Calculated properties

Calculations on orthorhombic Pb2HfTiO6 (No. 25) with r²SCAN+rVV10 (remark: doubtful) yield an effective mass of electrons of 1.16 m_e.
Calculations on H-phase Ti2AlN with DFT-PBEsol yield a density of states within about 0.2 eV of the Fermi energy of 0.462 states/eV per atom.
With DFT-PBEsol, we obtain for a sheet of Hf2TiS5Se an effective mass of electrons of 0.52 m_e.
Calculations on wurtzite aluminium antimonide (-1% (11-20) biaxial strain) with DFT-PBEsol yield a (11-20) out-of-plane strain of 0.717 %.
Calculations on tetragonal SrHfN2 (No. 129) (at a pressure of 20 GPa) with DFT-PBEsol yield a hole effective mass (harmonic mean over directions) of 0.442 m_e.
With DFT-PBE, we obtain for orthorhombic H4CoO2Cl2 (No. 71) a net magnetic moment μ of 0.3 Bohr magnetons per atom. When H4CoO2Cl2 (C2/m) is measured, the saturation moment per atom is 0.3333 μB (in a saturating field, 4 K, magnetization).
Calculations on orthorhombic HfZrN (No. 65) ([010] axis strained uniaxially by -2%) with DFT-PBEsol yield a density of states within about 0.2 eV of the Fermi energy of 0.458 states/eV per atom, an E_strain of 6.277 meV/atom and a tension-positive uniaxial stress of -6.622 GPa.
With DFT-PBE, we obtain for hexagonal IrPdGe (No. 194) a density of states within about 0.2 eV of the Fermi energy of 0.538 states/eV per atom.
Calculations on orthorhombic FeCoNi2B2 (No. 42) (+1.5% [100]/[010] shear strain) with DFT-PBE yield a net magnetic moment μ of 0.5 Bohr magnetons per atom.
Calculations on tetragonal Tl6Sb5Bi (No. 115) with DFT-PBE (remark: without LO-TO splitting) yield a highest optical phonon frequency at Γ of 130 cm-1.
Calculations on cubic bismuth monotelluride (No. 225) with PET-MAD-S 1.6 (machine-learned potential) (remark: without LO-TO splitting) yield a highest optical phonon frequency at Γ of 91 cm-1. In experiments on BiTe (P-3m1), the highest zone-centre phonon is 128 cm⁻¹ (film, Raman at room temperature).
With SevenNet-0+D3(BJ) (machine-learned potential), we obtain for tetragonal HfZrGeSnO8 (No. 82) a V/N of 11 Å^3/atom.
With WC, we obtain for tetragonal ZrTaCN (No. 123) (+1.6% [001] uniaxial strain, lateral dimensions fixed) a density of states within about 0.2 eV of the Fermi energy of 0.344 states/eV per atom and a mean magnitude of the group velocity on the Fermi surface of 8.369 10⁵ m/s.
Calculations on a sheet of indium oxide chloride with SevenNet-l3i5 (machine-learned potential) yield a lowest optical phonon frequency at Γ (imaginary shown as negative) of 68.70 cm-1.
With SCAN, we obtain for orthorhombic SrPbZrTiO6 (No. 25) ([001] axis strained uniaxially by -3%) a computed direct band gap of 3.210 eV.
Calculations on cubic Pd3Mn (No. 221) (lattice fixed to that of Ni3Mn) with DFT (LDA) yield a computed band gap Eg of 0.0 eV.